{"formula": "MnB4", "sg": "P21/c", "xc": "HSE06", "bulk modulus K [GPa]": 289, "lab value": "bulk modulus 254 GPa (monoclinic, Peierls-distorted, synchrotron powder X-ray diffraction in diamond anvil cell)"}
{"formula": "portlandite calcium hydroxide", "xc": "LDA", "bulk modulus K [GPa]": 52, "lab value": "bulk modulus 37.8 GPa (powder, static compression)"}